First-principles data

RbNaFe2I8 in No. 147
functional: r²SCAN+U+rVV10
volume: 40.4 Å^3/atom

SmScO3 in No. 62
functional: hybrid DFT (HSE06)
remark: 4f levels left out
calculated Eg: 6.23 eV
experiment: SmScO3 (Pnma): band gap 5.55 eV (film, ellipsometry)

Ag6CrSiO8 in No. 141
functional: DFT (r2SCAN)
B0: 82 GPa

Ca4InGe in No. 15
functional: DFT (r2SCAN)
Ca-3d N(EF) per eV per Ca atom: 0.14
In-5s N(EF) per eV per In atom: 0.007
In-5p N(EF) per eV per In atom: 0.35
Ge-4s N(EF) per eV per Ge atom: 0.023
Ge-4p N(EF) per eV per Ge atom: 0.29

BaPtAuSn2 in No. 129, 119Sn Mössbauer spectrum
functional: DFT (r2SCAN)
mean isomer shift δ with respect to CaSnO3 or SnO2: 1.89 mm/s

AgUI6 in No. 162
functional: r²SCAN+rVV10
electron mass m* in the basal (ab) plane: 4.0 mₑ
effective electron mass in the c direction: 3.0 mₑ

RbCdNpTe3 in No. 11
functional: r²SCAN+rVV10
E_form: -1.10 eV atom⁻¹

Y2ZnBi4 in No. 115
functional: r²SCAN+rVV10
calculated Eg: 0.00 eV

Sc4Co3Ga16 in No. 123
functional: DFT (r2SCAN)
resistivity–mean free path product along the worst axis: 90.3 ×10⁻¹⁶ Ω m²

Rb2Cu2CrS4 in No. 132
functional: DFT (r2SCAN)
pressure coefficient of the band gap dE_g/dP: -60.8 meV/GPa
calculated volumetric deformation potential of the energy gap: 2.12 eV
calculated change in the smallest direct energy gap per unit volumetric strain: 1.33 eV
d ln M/d ln V: 0.25
bulk modulus B: 34.9 GPa

Sr2CeYCu2RuO10 in I4mm
functional: DFT (r2SCAN)
shortest Cu–O bond length: 1.92 angstrom
shortest Ru–O bond length: 1.92 angstrom
shortest Ce–O bond length: 2.27 angstrom
shortest Y–O bond length: 2.33 angstrom
shortest Sr–O bond length: 2.72 angstrom

In6ICl5 in No. 12
functional: r²SCAN+rVV10
average In Bader charge: 0.74 e
average I Bader charge: -0.60 e
average Cl Bader charge: -0.76 e

Na3Li3HgCl8 in R-3m
functional: r²SCAN shifted to the HSE06 gap
direct-transition absorption onset at α = 1 × 10⁴ cm⁻¹: 4.62 eV
calculated optical absorption onset relative to Eg: 0.72 eV
direct-transition absorption onset at α = 10 × 10⁴ cm⁻¹: 5.17 eV
α at 589 nm (direct transitions only): 0.00 per μm
maximum theoretical PV efficiency for a 0.5-micrometer-thick absorber (direct absorption only): 0.0 %

KRhRuCl6 in No. 149
functional: r²SCAN+rVV10 shifted to the HSE06 gap
index of refraction at 589 nm for light polarized perpendicular to the c-axis: 4.21
refractive index nc at 589 nm: 2.23

ZrNbZn4 in No. 216
functional: DFT (r2SCAN)
volume: 15.7 Å^3/atom

Sc3Ga2Ge3 in No. 108
functional: DFT (r2SCAN)
L*: 81
a* coordinate in CIELAB color space: 0.00
b*: 2
CIELAB chroma C*: 2

AgBiNiTe3 in No. 62
functional: r²SCAN+rVV10
average Ag Bader charge: 0.12 e
average Bi Bader charge: 0.57 e
average Ni Bader charge: -0.01 e
average Te Bader charge: -0.23 e

Ba3InCmS6 in No. 167
functional: r²SCAN+rVV10
volume: 26.8 Å^3/atom

Nb3SeS3 in P63/m
functional: DFT (r2SCAN)
imaginary part of the interband dielectric function at 0.5 eV: 17
imaginary part of the interband dielectric function at 0.75 eV: 6.2
imaginary part of the interband dielectric function at 1 eV: 6.2
imaginary part of the interband dielectric function at 1.25 eV: 7.9
imaginary part of the interband dielectric function at 1.5 eV: 11
imaginary part of the interband dielectric function at 2 eV: 8.7

Ti3Nb3Ge2 in No. 155
functional: DFT (r2SCAN)
net magnetization: 0.16 μB per atom

NaTi2N3 in No. 63
functional: DFT (r2SCAN)
calculated Eg: 0.26 eV

GdCu4Tl in No. 216, 155Gd Mössbauer spectrum
functional: DFT (r2SCAN)
Gd Mössbauer isomer shift with respect to a source in SmPd3: 0.33 mm/s
Gd quadrupole coupling constant: -0.01 mm/s
principal component of the electric field gradient at the gadolinium site: -0.027 ×10²¹ V/m²
EFG asymmetry parameter η at the Gd site: 0.00

Sr2Zn3Sn5 in Ibam
functional: DFT (r2SCAN)
volume: 26.1 Å^3/atom

MnAgAu4Al2 in No. 166
functional: DFT (r2SCAN)
d ln M/d ln V: 0.40
bulk modulus B: 131 GPa

NbVO4 in No. 20
functional: r²SCAN+U
principal component of the electric field gradient at the niobium site: -4.95 ×10²¹ V/m²
EFG asymmetry parameter η at the Nb site: 0.10
magnitude of CQ(Nb): 38.3 MHz
highest nuclear quadrupole resonance frequency of niobium: 6.38 MHz
principal component of the electric field gradient at the vanadium site: -5.59 ×10²¹ V/m²
EFG asymmetry parameter η at the V site: 0.52

TaFe5Al4 in No. 123
functional: DFT (r2SCAN)
bare plasma frequency ωpl: 2.17 eV
Fermi-surface rms average of vF: 2.60 ×10⁵ m/s
ρ·λ: 30.0 ×10⁻¹⁶ Ω m²
minimum plasma energy ħω_p: 1.69 eV
largest principal plasma frequency: 2.37 eV
resistivity–mean free path product along the best axis: 25.9 ×10⁻¹⁶ Ω m²

lanarkite-type Pb2O(SeO4)
functional: GW (G0W0 from r²SCAN)
calculated Eg: 4.48 eV

La2Pt4Zn5 in No. 69
functional: DFT (r2SCAN)
R(450 nm): 49 %
R(550 nm): 48 %
R(633 nm): 56 %
R(650 nm): 57 %

BaLaNiTe3 in No. 63
functional: r²SCAN+rVV10 shifted to the HSE06 gap
calculated optical absorption onset relative to Eg: 0.31 eV
direct-transition absorption onset at α = 10 × 10⁴ cm⁻¹: 1.51 eV
α at 589 nm (direct transitions only): 2.7 per μm
maximum theoretical PV efficiency for a 0.5-micrometer-thick absorber (direct absorption only): 22.2 %

CaMg3Ag2 in No. 191
functional: DFT (r2SCAN)
Fermi-level density of states: 0.41 per eV per atom

LiTlMnBr4 in I-4
functional: hybrid DFT (HSE06)
calculated minimum direct band gap: 4.32 eV
calculated SOC-corrected band gap: 3.88 eV

C15H18BrNO4S in No. 4
functional: r²SCAN+rVV10
b-axis hole effective mass: 2.0 mₑ